First-principles data

iron platinum (Pm-3m) / vdW-DF-cx (remark: not the ground state) / volume per atom 13.8 Å³/atom [experimental value: FePt (P4/mmm): volume = 13.80 Å³/atom (diffraction)]
CaCu2In (R-3m) / r2SCAN / incompressibility 52 GPa
Ta3Al4 (I4/mmm) / PET-OMAD-S (machine-learned potential) / enthalpy of formation -0.08 eV atom⁻¹
PtAg3Cu4 (Pmm2), +1% biaxial strain in the (100) plane / r2SCAN / maximum distance from Pt to its first-shell neighbors 2.868 Å / ε_zz (z normal to the (100) plane) -1.404 %
Nb2V2B3 (C2/m) / HSE06 / average DOS within approximately ±0.2 eV of the Fermi level 0.284 states/eV per atom / VRH shear modulus G 142.2 GPa / Young's modulus E in the Hill approximation 346.9 GPa / Poisson's ratio (Hill) 0.220 / longitudinal sound velocity v_l (polycrystalline) 7.934 km/s / polycrystalline transverse sound velocity 4.754 km/s
rock-salt SrO (Fm-3m), +3% biaxial strain in the (110) plane / HSE06 / ρ 4.791 g cm⁻³ / mean NN distance 2.599 Å / smallest first-neighbour distance of oxygen 2.599 Å / maximum distance from O to its first-shell neighbors 2.661 Å / ε_zz (z normal to the (110) plane) -1.793 % [experimental value: unstrained SrO (rock salt, Fm-3m): density = 5.009 g/cm³ (298 K, X-ray density)]
PtO2F (C2221) / HSE03+SOC (remark: doubtful: it relaxed to a cell whose proportions differ from the given one's by over 8%) / volume per atom 17.6 Å³/atom
Cd3Al2P4 (C2/c), in the Ca3Al2P4 lattice / HSE06 / computed smallest direct gap 1.405 eV